First-principles data

perovskite KMgF3 (Pm-3m) | revPBE | ΔE_f -3.15 eV/atom
perovskite potassium trifluorocobaltate(II) (Pm3̄m), on the r2SCAN+D3 structure | PBEsol+U (remark: on the structure from r²SCAN+D3) | electronic part of the relative permittivity (ε_el) 2.57 [experimental value: electronic permittivity = 2.18 (infrared reflectivity fit)]
CdI2-type titanium(II) chloride | AM05 (remark: it relaxed far from the starting structure) | total magnetic moment per atom 0.00 μB per atom
marcasite-type ruthenium diantimonide | B3LYP | average volume per atom 22.3 Å³ per atom [experimental value: volume = 21.05 Å³/atom (diffraction)]